Relaxed structures from a DFT study of vanadium (V, which isn't a vacancy) on Si's site in GeSi (F-43m)

They can include metastable forms and reference structures, such as a clean host or a free molecule. Learned potentials proposed many of the starting structures, and made any amorphous part.

A periodic cell (Ge27Si26V, charge -3), relaxed in DD-RSH-CAM:
54
Lattice="-8.3202 0 8.3202 0 8.3202 8.3202 -8.3202 8.3202 0" pbc="T T T"
Ge -5.546 2.771 2.784
Ge -2.78 5.538 2.764
Ge -8.335 5.555 2.783
Ge -11.069 8.305 2.776
Ge -5.525 8.272 2.815
Si -9.691 9.751 4.137
Si -4.147 4.16 4.183
Si -6.904 6.924 4.171
Ge -8.331 8.306 5.52
Ge -8.324 2.772 5.585
Ge -5.577 5.523 5.55
Ge -13.871 8.307 5.574
Ge -2.778 8.312 5.565
Ge -11.113 11.016 5.56
Ge -8.312 13.847 5.552
Si -9.715 6.945 6.937
Si -4.163 6.91 6.935
Si -6.942 9.709 6.915
Si -9.741 12.477 6.921
Si -6.9 4.157 6.965
Si -12.541 9.754 6.982
Ge -11.058 2.768 8.329
Ge -8.328 5.532 8.319
Ge -13.869 5.558 8.319
Ge -11.132 8.308 8.315
Ge -5.549 8.316 8.319
Ge -8.338 11.088 8.316
Ge -8.314 16.61 8.313
Ge -13.98 11.047 8.399
Ge -11.104 13.842 8.357
Si -12.478 6.93 9.747
Si -6.944 6.938 9.711
Si -9.741 9.711 9.708
Si -4.144 9.71 9.711
Si -12.536 12.466 9.665
Si -6.942 12.489 9.709
Si -9.711 15.253 9.666
Si -9.695 4.173 9.751
V -15.282 9.616 9.77
Ge -8.286 2.779 11.063
Ge -8.337 8.322 11.103
Ge -11.142 11.094 11.092
Ge -13.874 13.854 11.098
Si -9.721 6.925 12.497
Si -12.48 9.655 12.489
Si -6.941 9.713 12.503
Si -15.29 12.489 12.47
Si -9.712 12.463 12.477
Si -12.49 15.266 12.479
Ge -13.871 11.087 13.839
Ge -11.103 13.853 13.869
Si -15.294 15.245 15.243
Si -9.699 9.654 15.267
Si -12.489 12.464 15.268

A periodic cell (Ge27Si26V, charge -2, net moment 3 μB), relaxed in DD-RSH-CAM:
54
Lattice="-8.3202 0 8.3202 0 8.3202 8.3202 -8.3202 8.3202 0" pbc="T T T"
Ge -5.545 2.775 2.771
Ge -8.323 5.573 2.77
Ge -11.078 8.313 2.777
Ge -5.448 8.26 2.873
Si -9.7 9.743 4.148
Si -4.156 4.179 4.159
Si -6.902 6.939 4.17
Ge -5.565 5.55 5.539
Ge -8.324 8.319 5.531
Ge -11.092 11.08 5.544
Ge -8.315 2.771 5.564
Ge -13.861 8.313 5.56
Si -6.9 4.167 6.93
Si -9.7 6.936 6.937
Si -4.152 6.936 6.921
Si -12.488 9.743 6.935
Si -6.934 9.713 6.926
Si -9.71 12.499 6.928
Ge -11.072 2.771 8.321
Ge -5.553 2.79 8.307
Ge -8.318 5.521 8.318
Ge -13.867 5.573 8.313
Ge -11.106 8.319 8.313
Ge -5.544 8.315 8.317
Ge -8.319 11.099 8.318
Ge -11.087 13.875 8.339
Si -9.704 4.166 9.736
Si -12.468 6.939 9.735
Si -6.931 6.925 9.706
V -15.205 9.632 9.745
Si -9.712 9.713 9.704
Si -4.15 9.709 9.707
Si -12.487 12.486 9.668
Si -6.931 12.502 9.705
Si -9.705 15.275 9.667
Ge -8.326 2.785 11.082
Ge -11.096 5.55 11.071
Ge -8.32 8.314 11.093
Ge -11.11 11.099 11.085
Ge -13.866 13.842 11.093
Si -9.716 6.936 12.486
Si -12.461 9.698 12.499
Si -6.93 9.709 12.486
Si -15.292 12.485 12.47
Si -9.696 12.478 12.471
Si -12.483 15.253 12.475
Ge -13.874 11.098 13.848
Ge -11.092 8.341 13.865
Ge -16.62 13.873 13.87
Ge -11.091 13.856 13.867
Si -9.715 9.686 15.241
Si -12.487 12.477 15.261
Si -15.292 15.274 15.251
Ge -8.361 8.325 16.594

A periodic cell (Ge27Si26V, charge -3, net moment 2 μB), relaxed in DD-RSH-CAM:
54
Lattice="-8.3202 0 8.3202 0 8.3202 8.3202 -8.3202 8.3202 0" pbc="T T T"
Ge -8.321 5.575 2.764
Ge -11.08 8.318 2.767
Ge -5.41 8.232 2.911
Si -9.69 9.748 4.137
Si -4.155 4.181 4.161
Si -6.897 6.936 4.178
Ge -8.318 8.323 5.532
Ge -11.093 11.069 5.544
Ge -8.321 2.772 5.559
Ge -5.571 5.534 5.55
Ge -13.87 8.318 5.557
Si -6.904 4.158 6.943
Si -9.699 6.947 6.938
Si -4.148 6.94 6.913
Si -12.499 9.748 6.946
Si -6.928 9.724 6.928
Si -9.711 12.501 6.926
Ge -11.077 2.773 8.314
Ge -5.577 2.772 8.336
Ge -8.316 5.526 8.319
Ge -13.874 5.575 8.316
Ge -11.105 8.323 8.319
Ge -5.54 8.309 8.311
Ge -8.32 11.094 8.318
Ge -11.093 13.865 8.341
Si -9.692 4.158 9.731
Si -12.461 6.936 9.74
Si -6.933 6.944 9.704
Si -9.711 9.724 9.71
Si -4.154 9.722 9.697
Si -12.496 12.484 9.668
Si -6.933 12.507 9.704
Si -9.707 15.28 9.656
V -15.188 9.562 9.764
Ge -8.299 2.769 11.057
Ge -11.086 5.534 11.065
Ge -8.327 8.309 11.097
Ge -11.109 11.099 11.087
Ge -5.546 11.094 11.09
Ge -13.869 13.847 11.089
Si -9.723 6.94 12.489
Si -12.453 9.715 12.506
Si -6.938 9.722 12.481
Si -15.291 12.483 12.46
Si -9.697 12.493 12.466
Si -12.486 15.266 12.471
Ge -13.872 11.099 13.849
Ge -11.092 8.345 13.866
Ge -16.616 13.863 13.863
Ge -11.093 13.86 13.864
Si -9.72 9.699 15.235
Si -15.302 15.28 15.248
Si -12.491 12.493 15.26
Ge -8.374 8.328 16.581

A periodic cell (Ge27Si26V, charge +1), relaxed in DD-RSH-CAM:
54
Lattice="-8.3202 0 8.3202 0 8.3202 8.3202 -8.3202 8.3202 0" pbc="T T T"
Ge -5.602 8.236 2.716
Ge -0.237 2.851 2.814
Ge -2.793 5.579 2.797
Si -4.169 4.162 4.149
Si -6.948 6.91 4.159
Si -9.758 9.638 4.199
Ge -5.522 5.578 5.527
Ge -5.542 11.043 5.526
Ge -2.765 2.812 5.553
Ge -8.306 8.301 5.556
Ge -2.713 8.311 5.608
Ge -8.31 13.906 5.599
Si -6.985 4.227 6.847
Si -9.718 6.928 6.919
Si -12.439 9.638 6.879
Si -6.936 9.701 6.936
Si -4.148 6.936 6.95
Si -9.686 12.488 6.956
Ge -5.507 2.846 8.081
Ge -8.322 5.562 8.315
Ge -11.082 8.302 8.332
Ge -5.545 8.315 8.321
Ge -8.311 11.082 8.328
Ge -2.784 11.066 8.297
Ge -5.534 13.834 8.309
Ge -11.044 13.905 8.331
Ge -16.377 8.516 8.586
Si -9.791 4.228 9.65
Si -12.479 6.911 9.686
Si -6.939 6.942 9.701
Si -9.703 9.702 9.704
Si -4.166 9.71 9.707
Si -12.491 12.447 9.711
Si -6.931 12.481 9.708
Si -9.621 15.322 9.745
V -14.881 10.249 10.081
Ge -5.572 5.523 11.07
Ge -8.319 8.315 11.095
Ge -2.805 8.29 11.086
Ge -11.111 11.042 11.1
Ge -5.55 11.088 11.089
Ge -8.329 13.833 11.109
Si -9.689 6.936 12.493
Si -12.486 9.627 12.472
Si -6.932 9.709 12.473
Si -15.256 12.453 12.475
Si -9.732 12.453 12.474
Si -12.496 15.211 12.466
Ge -5.556 8.289 13.836
Ge -8.34 11.065 13.857
Ge -11.1 13.844 13.86
Si -12.488 12.453 15.225
Si -15.221 15.323 15.341
Si -9.606 9.676 15.354

A periodic cell (Ge27Si26V, charge +1, net moment 2 μB), relaxed in DD-RSH-CAM:
54
Lattice="-8.3202 0 8.3202 0 8.3202 8.3202 -8.3202 8.3202 0" pbc="T T T"
Ge -8.307 5.557 2.787
Ge -0.332 2.918 3.045
Si -4.178 4.171 4.14
Si -6.902 6.991 4.104
Si -9.782 9.565 4.239
Ge -2.769 2.826 5.55
Ge -5.542 5.607 5.498
Ge -8.285 8.269 5.585
Ge -5.517 11.034 5.563
Ge -8.309 13.911 5.607
Si -6.938 4.178 6.853
Si -9.695 6.879 6.943
Si -4.138 6.922 6.935
Si -12.398 9.566 6.86
Si -6.925 9.69 6.955
Si -9.673 12.474 6.968
Ge -5.281 2.912 7.991
Ge -8.296 5.501 8.339
Ge -13.854 5.557 8.332
Ge -5.537 8.287 8.326
Ge -8.295 11.077 8.345
Ge -2.788 11.06 8.306
Ge -11.037 13.909 8.33
Ge -11.051 8.268 8.354
Ge -16.5 8.492 8.464
Si -9.781 4.177 9.694
Si -6.929 6.909 9.71
Si -12.532 6.989 9.734
Si -9.684 9.69 9.716
Si -4.169 9.696 9.709
Si -12.435 12.436 9.718
Si -6.925 12.5 9.714
Si -9.632 15.314 9.714
V -15.149 10.348 9.819
Ge -13.945 8.452 11.012
Ge -11.138 5.606 11.098
Ge -8.313 8.287 11.103
Ge -2.817 8.263 11.077
Ge -11.075 11.036 11.123
Ge -5.552 11.083 11.087
Ge -13.892 13.799 11.071
Si -9.703 6.922 12.502
Si -12.467 9.629 12.491
Si -6.929 9.696 12.471
Si -15.247 12.439 12.532
Si -9.698 12.473 12.47
Si -12.492 15.176 12.47
Ge -5.563 8.265 13.826
Ge -11.053 8.321 13.906
Ge -8.332 11.06 13.853
Ge -11.089 13.825 13.871
Si -9.661 9.672 15.299
Si -12.492 12.473 15.26
Si -15.25 15.317 15.332

A periodic cell (Ge27Si26V, net moment 3 μB), relaxed in DD-RSH-CAM:
54
Lattice="-8.3202 0 8.3202 0 8.3202 8.3202 -8.3202 8.3202 0" pbc="T T T"
Ge -8.31 5.556 2.785
Ge -0.159 2.901 2.949
Si -6.898 6.958 4.134
Si -4.162 4.165 4.157
Si -9.73 9.64 4.201
Ge -5.545 5.578 5.527
Ge -5.518 11.066 5.549
Ge -2.765 2.791 5.554
Ge -8.289 8.292 5.567
Si -6.932 4.179 6.897
Si -9.697 6.917 6.942
Si -4.146 6.932 6.935
Si -12.438 9.639 6.911
Si -6.92 9.708 6.943
Si -9.688 12.485 6.952
Ge -5.368 2.903 8.161
Ge -8.306 5.536 8.332
Ge -13.857 5.555 8.328
Ge -5.536 8.312 8.326
Ge -8.304 11.089 8.335
Ge -2.759 11.068 8.309
Ge -11.061 13.897 8.335
Ge -11.07 8.292 8.35
Ge -16.586 8.362 8.377
Si -9.741 4.178 9.703
Si -6.925 6.932 9.714
Si -12.503 6.957 9.737
Si -9.696 9.709 9.72
Si -4.154 9.709 9.71
V -15.254 10.018 9.704
Si -12.43 12.496 9.731
Si -6.925 12.494 9.715
Si -9.671 15.273 9.699
Ge -13.912 8.372 11.045
Ge -11.112 5.578 11.094
Ge -8.314 8.312 11.104
Ge -11.089 11.066 11.124
Ge -5.546 11.089 11.095
Ge -13.865 13.858 11.098
Ge -11.099 16.615 11.084
Si -9.704 6.932 12.494
Si -12.486 9.646 12.473
Si -6.93 9.709 12.487
Si -15.234 12.496 12.531
Si -9.69 12.473 12.484
Si -12.473 15.237 12.489
Ge -11.086 8.329 13.873
Ge -8.329 11.068 13.883
Ge -11.084 13.844 13.876
Ge -16.625 13.896 13.9
Ge -13.878 16.615 13.863
Si -9.687 9.647 15.274
Si -12.478 12.473 15.268
Si -15.266 15.274 15.291

A periodic cell (Ge27Si26V, charge +1, atomic moments summing to 1.8 μB), relaxed in r2SCAN with forces of up to 0.23 eV/Å left:
54
Lattice="-8.3202 0 8.3202 0 8.3202 8.3202 -8.3202 8.3202 0" pbc="T T T"
Ge -2.774 2.763 0.014
Ge -8.32 5.543 2.792
Ge -0.143 2.862 2.939
Si -4.172 4.165 4.143
Si -6.926 6.947 4.142
Si -9.746 9.653 4.213
Ge -8.307 2.762 5.545
Ge -5.532 5.587 5.522
Ge -2.764 2.827 5.554
Ge -8.306 8.3 5.562
Ge -5.543 11.078 5.557
Si -6.923 4.176 6.896
Si -9.701 6.912 6.931
Si -4.147 6.943 6.933
Si -12.424 9.653 6.894
Si -6.925 9.693 6.943
Si -9.677 12.485 6.968
Ge -5.388 2.862 8.164
Ge -13.845 5.542 8.324
Ge -8.312 5.532 8.323
Ge -2.738 5.593 8.324
Ge -11.071 8.298 8.329
Ge -5.545 8.305 8.332
Ge -8.299 11.081 8.341
Ge -16.532 8.355 8.433
Si -9.732 4.171 9.715
Si -12.489 6.948 9.711
Si -6.929 6.91 9.712
Si -9.698 9.694 9.713
Si -4.161 9.696 9.715
V -15.232 10.021 9.725
Si -12.437 12.49 9.712
Si -6.927 12.496 9.714
Si -9.675 15.27 9.726
Ge -13.94 8.336 11.014
Ge -11.11 5.586 11.106
Ge -8.31 8.307 11.095
Ge -11.084 11.076 11.098
Ge -5.551 11.088 11.087
Ge -13.867 13.847 11.097
Ge -11.105 16.62 11.099
Si -9.705 6.944 12.495
Si -12.497 9.689 12.463
Si -6.926 9.697 12.477
Si -15.253 12.499 12.535
Si -9.704 12.462 12.486
Si -12.478 15.227 12.489
Ge -8.319 5.596 13.913
Ge -11.077 8.342 13.884
Ge -11.089 13.844 13.87
Ge -13.865 16.624 13.86
Si -9.662 9.701 15.3
Si -12.473 12.463 15.257
Si -15.236 15.271 15.293
